First-principles data

| Crystal | Symmetry | Case | Method | Remark | Result | expt. |
|---|---|---|---|---|---|---|
| LaB5C | P4mm | (110) surface, 8.8 Å film | DFT (LDA) | - | electronic density of states at the Fermi level N(E_F) 0.134 states/eV per atom | - |
| ScNbC2 | R-3m | (11-20) surface, 9.6 Å film | DFT (r2SCAN) | - | surface formation energy 3.0 J/m^2 | - |
| monoclinic RuIr₆ intermetallic | C2/m, #12 | (100) slab, 4.2 Å thick layer | DFT (PBEsol) | - | average nearest-neighbor distance 2.561 Å; extent of the slab's atomic coordinates along the surface normal 3.280 Å; shortest interatomic distance 2.542 Å | - |
| CsRbFCl | P4mm | - | BLYP | doubtful: it includes the strain energy of another functional's geometry | enthalpy of formation -2.3 eV atom⁻¹ | - |
| orthorhombic Pb₂SSe (100) surface | Pmn2₁, #31 | 6.4 Å thick layer | DFT (PBEsol) | - | average nearest-neighbor distance 2.693 Å; extent of the slab's atomic coordinates along the surface normal 4.166 Å; shortest interatomic distance 2.513 Å | - |
| monoclinic silver indium bismuth oxide Ag₃In₂BiO₆ (010) surface | C2/m, #12 | 5.1 Å thick layer | PBEsol+D3(BJ) | - | E_vac − E_CBM 3.6 eV | - |
| orthorhombic PbGePBr | Pmn2₁, #31 | - | rev-vdW-DF2 | - | cell volume per atom 26 Å³ per atom | - |
| orthorhombic tungsten telluride WTe₂ | Pmn2₁, #31 | 2D sheet, 2-layer-thick film | rVV10 | doubtful: the result may have an error that comes from the set-up or the analysis | workfunction 4.5 eV | WTe2 (Pmn21): work function 4.9 eV ((001) face, laser ARPES) |